LDA gives VCu2S4 (space group P-42m) ((001) in-plane biaxial strain of +1.6%) a volume of 19.3 Å³/atom.
r2SCAN predicts that CoNiP (space group P4/nmm) has a volume of 10.9 Å³/atom.
HSE06 predicts that CdGaAsS (space group R3m) has a volume of 24.1 Å³/atom.
r2SCAN gives ε-FeSi-type nickel monosilicide a volume of 11.1 Å³/atom. Measurements on NiSi (Pnma) find a volume of 12.10 Å³/atom (diffraction).
PBEsol gives VBaAsO6 (space group P312) a volume of 13.6 Å³/atom.
MACE-MPA-0 (machine-learned potential) predicts that CuLaO3 (space group R-3c) (+2.4% [11-20] uniaxial strain) has a volume of 11.9 Å³/atom. Experimentally, unstrained CuLaO3 (R-3c) has a volume of 11.54 Å³/atom (diffraction).
PET-OMat-S (machine-learned potential) predicts that PtRhMo4Nb2 (space group Pmmm) has a volume of 16.2 Å³/atom.
r2SCAN gives ordered Ga0.75Al0.25P0.5As0.5 (space group R3m) ((11-20) in-plane biaxial strain of +2%) a volume of 22.2 Å³/atom.
PET-MAD-S 1.6 (machine-learned potential) predicts that Zr3CuAl3Si2 (space group P-62m) has a volume of 16.6 Å³/atom.
r2SCAN gives AlGa2N3 (space group I-4m2) (at p = 2.5 GPa) a volume of 11.0 Å³/atom.
MS-B86bl predicts that BaCu2Ga (space group R-3m) has a volume of 22.6 Å³/atom.
SevenNet-l3i5 (machine-learned potential) predicts that MnCoP4 (space group P2/m) has a volume of 13.1 Å³/atom.
HSE06 gives ZnCoSr2O2Se2 (space group P3m1) (-1.5% [11-20] uniaxial strain) (remark: not the ground state) a volume of 20.6 Å³/atom.
MS1 gives BaPdCuGa (space group R3m) a volume of 23.3 Å³/atom.
GAM gives MoYRa2O6 (space group Fm-3m) ((001) in-plane biaxial strain of -1.5%) a volume of 15.5 Å³/atom.
HSE06 gives MoV2Nb (space group C2) a volume of 14.8 Å³/atom.
HISS+SOC predicts that LuSc3S4F4 (space group I4mm) (+2.25% biaxial strain in the (110) plane) has a volume of 14.4 Å³/atom.
LDA predicts that CuAu2Ti (space group P4mm) has a volume of 15.1 Å³/atom.
optB88-vdW predicts that HfTe (space group I41md) has a volume of 24.1 Å³/atom.
r2SCAN predicts that B5N3PAs (space group Imm2) (+4.5% biaxial strain in the (100) plane) has a volume of 9.0 Å³/atom.
r²SCAN-L predicts that LuBa2AsO6 (space group Fm-3m) has a volume of 13.6 Å³/atom.
HSE06 gives C15 Co2Ti ((110) in-plane biaxial strain of +1%) a volume of 11.8 Å³/atom. Measurements on unstrained Co2Ti (Fd-3m) find a volume of 12.55 Å³/atom (diffraction).
MACE-MPA-0 (machine-learned potential) predicts that ordered Hf2.5Zr0.5C (space group C2/m) has a volume of 18.1 Å³/atom.
PBEsol gives MgZrAu2Si2 (space group P-6m2) a volume of 17.2 Å³/atom.